[LAK] Mo4SSe7 in P3m1, no. 156, neutral Se antisite on the Mo site (SeMo) (site 4 of 4), 36-atom supercell: computed electronic gap between occupied and empty levels = 0.000 eV
[r2SCAN meta-GGA] fcc La, neutral O interstitial defect (O_i), 36-atom supercell: DOS within ~0.4 eV of EF = 1.519 states/eV per atom
[PBE+D3(BJ)] W2Mo2SSe7 in P3m1, no. 156, neutral S antisite on the W site (SW) (site 2 of 2), 36-atom supercell: avg. 1NN radial relaxation around the defect (+ outward, − inward) = 0.065 Å, largest displacement of a host atom = 0.117 Å
[DFT-LDA] LiPt, (11-20) film, ~8 Å thick: computed E_gap = 0.00 eV
[MACE-MPA-0 (machine-learned potential)] Cd2AsCl in P3m1, no. 156, (11-20) face, film 6.6 angstroms in thickness: E_surf = 0.11 J m-2
[optB88-vdW] AlBN2 in Cm, no. 8, (010) face, film 4.0 angstroms in thickness (remark: doubtful: it includes the strain energy of another functional's geometry): E_surf = 3.02 J m-2
[DFT (PBE)] Cd2P3I in C2/c, no. 15, (001) face, film 11.1 angstroms in thickness (remark: doubtful: it includes the strain energy of another functional's geometry): E_surf = 0.57 J m-2
[HSE06@PBE] alpha-Si3N4, Bi atom occupying a Si lattice site (BiSi) (site 1 of 2), site fraction 1/12: computed widest DOS gap near the Fermi level EF = 2.012 eV, computed electronic gap between occupied and empty levels = 1.190 eV, net spin magnetic moment per cell = 1 μ_B, largest atomic spin magnetic moment = 0.150 μ_B; vs lab value: undoped Si3N4 (P31c): optical gap = 5.6 eV (powder, diffuse reflectance edge)
[PET-OMat-S (machine-learned potential)] CsK3Li2La2Cl12 in P-4m2, no. 115: average volume per atom = 30.6 Å3/atom
[PET-OMat-S (machine-learned potential)] Be2SiGeAs4 in I-4: formation enthalpy = -0.20 eV atom⁻¹
[r2SCAN+rVV10] SnO in Pmn21, no. 31, sheet, thickness 1 layer: CBM depth below vacuum = 2.84 eV; vs lab value: SnO (P4/nmm): electron affinity = 3.8 eV (printed film about 4 nm thick, UPS)
[DFT (PBEsol)] Si3Ge2Sn in Imm2, (100) surface, 4.1 Å film, hydrogen-capped: CBM depth below vacuum = 3.36 eV
[DFT (PBEsol)] KMgBi in P4/nmm, no. 129, (100) face, film 4.9 angstroms in thickness: E_vac − E_VBM = 3.07 eV
[DFT-LDA] Hf2CSn MAX phase in P63/mmc: DOS within ~0.4 eV of EF = 0.358 states/eV per atom
[MACE-MPA-0 (machine-learned potential)] In3Al2P3As2 in R3m, no. 160: formation enthalpy = -0.33 eV atom⁻¹
[DFT (PBE)] alpha-quartz GeO2, (0001) face, film 9.4 angstroms in thickness: CBM depth below vacuum = 4.93 eV
[DFT (PBE)] CoAuIn2Al2 in R-3m, no. 166: unit-cell parameter a = 4.214 Å, c = 23.44 Å, D_calc = 7.457 g/cm3, average nearest-neighbour interatomic distance = 2.554 Å, minimum interatomic distance = 2.496 Å
[optB88-vdW] Cd2GaTaP4 in Pmm2, Ge substituting for P (next to 2 Cd and 2 Ta), 1 in 16 (remark: doubtful: the moment doesn't fit the electron count, so bands are partly filled on this k-mesh): net spin magnetic moment per cell = 0.796 μ_B, largest atomic spin magnetic moment = 0.095 μ_B
[PW91] TaWCo6 in P4/mmm, no. 123: DOS within ~0.4 eV of EF = 0.869 states/eV per atom
[vdW-DF-cx] La3AgSiS7 in P63, neutral Ar interstitial, 24-atom cell: computed widest DOS gap near the Fermi level EF = 1.973 eV, computed electronic gap between occupied and empty levels = 1.973 eV
[LDA (VWN)] PdNi, (100) film, around 13 Å thick, {111} surface in the parent cubic setting, substitutional Au on the outermost Pd sites: DOS within ~0.2 eV of EF = 1.526 states/eV per atom, spin polarization near the Fermi level = -72.29 %, largest atomic spin magnetic moment = 0.792 μ_B
[DFT (PBE)] Pt in Fm-3m: G_Hill = 54.24 GPa, aggregate Young's modulus Y (VRH) = 151.7 GPa, c11 = 307.8 GPa, c12 = 220.5 GPa, c44 = 62.74 GPa, νH = 0.399; vs lab value: shear modulus = 64 GPa (fcc), Young's modulus = 168 GPa (isotropic), C11 = 347 GPa (fcc), C12 = 251 GPa (fcc), C44 = 76.5 GPa (fcc), Poisson's ratio = 0.39
[DFT-LDA] Si6CGe5 in Cm: DOS within ~0.4 eV of EF = 0.094 states/eV per atom
[DFT (PBE)] FeB-type TiSi in Pnma, (010) surface, 9.1 Å film: DOS within ~0.2 eV of EF = 0.585 states/eV per atom
[r2SCAN+D3(BJ)-ATM] SnTi2O6 in C2, no. 5: computed widest DOS gap near the Fermi level EF = 4.215 eV, computed electronic gap between occupied and empty levels = 4.215 eV
[DFT (PBE)] LaIrSi3 in I4mm, no. 107, (100) face, film 6.4 angstroms in thickness (remark: doubtful): DOS within ~0.2 eV of EF = 0.382 states/eV per atom
[optB86b-vdW] CoCuAl in F-43m, no. 216, (110) face, film 3.9 angstroms in thickness (remark: doubtful: it includes the strain energy of another functional's geometry): E_surf = 1.45 J m-2
[PET-OMat-S (machine-learned potential)] Si3Ge in P-4m2, no. 115: highest Γ-point phonon frequency of the simulation cell = 480.5 1/cm, enthalpy of mixing ΔH_mix with respect to pure Fd-3m silicon and Fd-3m germanium = 15.12 meV/atom
[revPBE] Y7InO12 in Pm, no. 6 (remark: doubtful: it includes the strain energy of another functional's geometry): formation enthalpy = -3.08 eV atom⁻¹
[BLYP] Si5C in I-4m2, no. 119, B atom occupying a C lattice site (BC), site fraction 1/5: DOS within ~0.4 eV of EF = 0.136 states/eV per atom
[DFT-LDA] ZrMoCN in P3m1, no. 156 (remark: without LO-TO splitting): highest-frequency Γ mode without LO–TO splitting = 739 1/cm
[DFT-LDA] ThCr2Si2-type BaRh2As2, (101) face, film 7.7 angstroms in thickness: DOS within ~0.2 eV of EF = 0.327 states/eV per atom